1. Y₃Rh₂Pt (No. 123): HSE06 enthalpy of formation -1.13 eV/atom
2. NaNbTe2 (P-6m2): HISS+SOC electron effective mass m* 0.42 m_e
3. Mn3Sn (Fm-3m): PBEsol (remark: not the ground state) density of states within about 0.2 eV of the Fermi energy 1.228 states/eV per atom, Fermi velocity averaged over the Fermi surface 1.557 10⁵ m/s, spin polarization near EF 24.65 %, largest on-site spin moment 2.570 μ_B, MCA energy (positive for easy-axis anisotropy) 0.000 meV atom⁻¹, magnetocrystalline anisotropy energy density (positive for an easy axis) 0.000 MJ/m³; vs experiment: Mn3Sn (hexagonal, AB-stacked breathing kagome, P63/mmc): ordered moment = 3 μB (for Mn, neutron diffraction)
4. C2Cl4N3P (Cmcm), at 2 GPa: r²SCAN+D3(BJ) first-shell Cl bond distance (max.) 1.966 angstrom, relative change in volume ΔV/V0 -10.55 %
5. W₂Ru₇Ni (No. 156): PBEsol density of states within about 0.2 eV of the Fermi energy 0.901 states/eV per atom
6. Mg3Nb6O11 (P-3m1), -2.25% biaxial strain in the (0001) plane, other dimensions held: PBEsol (remark: doubtful: the gap is so narrow that the bands may be crossed or inverted) calculated minimum direct energy gap 0.649 eV
7. VCo₄Ga₃ (No. 65), Cmmm order with 33% unlike pairs: r²SCAN density of states within about 0.4 eV of the Fermi energy 0.420 states/eV per atom, spin polarization near EF 38.18 %, largest on-site spin moment 0.812 μ_B, energy difference ΔE with respect to the I4/mmm ordered configuration 29.69 meV atom⁻¹
8. anticotunnite lithia: PBEsol optical transition energy (median) 9.148 eV
9. YScGaN₃ (No. 44): GW (G0W0@PBE) calculated minimum direct energy gap 2.474 eV
10. Mn₄CoPtNi₄ (No. 83), +2% biaxial strain in the (001) plane: optB86b-vdW (remark: not the ground state) density of states within about 0.2 eV of the Fermi energy 1.016 states/eV per atom, spin polarization near EF 22.61 %, largest on-site spin moment 3.072 μ_B
11. rock-salt AlP (Fm-3m): r²SCAN V/N 16.0 A^3/atom
12. SeBr₃ (No. 8), on the lattice of TeBr3: r²SCAN+D3(BJ) (remark: doubtful) hole effective mass (harmonic mean over directions) 3.054 m_e
13. Ta2OsIr2NiZn2 (C222): r²SCAN unit-cell edge length a 5.846 angstrom, length of lattice vector b 17.45 angstrom, cell parameter along the c axis 6.822 angstrom, D_calc 16.12 g/cm^3, average nearest-neighbor distance 2.650 angstrom, d_min(Zn–first shell) 2.636 angstrom
14. IrNiCu3Al5 (P4mm): PBEsol density of states within about 0.2 eV of the Fermi energy 0.303 states/eV per atom
15. BiGaSeO6 (P312), on the lattice of BiGaTeO6: PBEsol hole effective mass (harmonic mean over directions) 0.614 m_e, VRH shear modulus G 57.25 GPa, aggregate Young's modulus Y (VRH) 146.2 GPa, C11 217.5 GPa, C12 92.28 GPa, C13 58.36 GPa
16. Au₂Ag₂Ga (No. 127), -2% uniaxial strain along [110]: r²SCAN average strain perpendicular to the loading direction 0.867 %
17. Mg₂Co₃Ga (No. 166): r²SCAN enthalpy of formation -0.16 eV/atom
18. MoCo3SiGe3 (P1), at 7.5 GPa: r²SCAN density of states within about 0.2 eV of the Fermi energy 0.742 states/eV per atom
19. Hf₃Zr₂VN₆ (No. 156), +1% biaxial strain in the (0001) plane: MACE-MPA-0 (machine-learned potential) V/N 11.6 A^3/atom
20. Be₂CuScTe₄ (No. 121), on the lattice of Be2CuGaTe4: HSE06 calculated E_gap 1.99 eV
21. HfSb (Cmcm): PET-OMat-S (machine-learned potential) enthalpy of formation -0.51 eV/atom
22. BaBi2In2O7 (R32): HSE06 V/N 21.3 A^3/atom
23. TaPtS2Se2 (P2/m), at 2 GPa: r²SCAN+rVV10 density of states within about 0.2 eV of the Fermi energy 0.523 states/eV per atom
24. MgNi₆Ga (No. 123): MACE-MPA-0 (machine-learned potential) C44 100.4 GPa, ν_VRH 0.299, longitudinal sound velocity vl (polycrystalline) 5.416 km/s, transverse elastic wave velocity in the polycrystal 2.900 km/s, elastic Debye temperature θD 422.9 K